r²SCAN+D3(BJ) run on AgC4NH3I (P-1), neutral carbon-site vacancy (V_C) (site 4 of 4), 60-atom cell finished: calculated widest gap near the Fermi level = 1.354 eV, calculated gap between filled and empty levels = 1.354 eV; vs experiment: undoped AgC4NH3I (P-1): optical gap 2.92 eV (powder, diffuse reflectance)
DFT-PBEsol run on AgCuIn2Se2Te2 (C2) finished: volume = 28.4 Å³/atom
RPA@r²SCAN run on Nb-Co-Ir compound Nb2Co5Ir (I4/mmm) finished: energy of mixing from NbIr3 and NbCo3 in the Pm-3m structure = 3.172 meV/atom
DFT (r2SCAN) run on Pd-Cu compound PdCu4 (C2/m), neutral boron interstitial (B_i), 30-atom cell finished: density of states within about 0.4 eV of the Fermi level = 0.309 states/eV per atom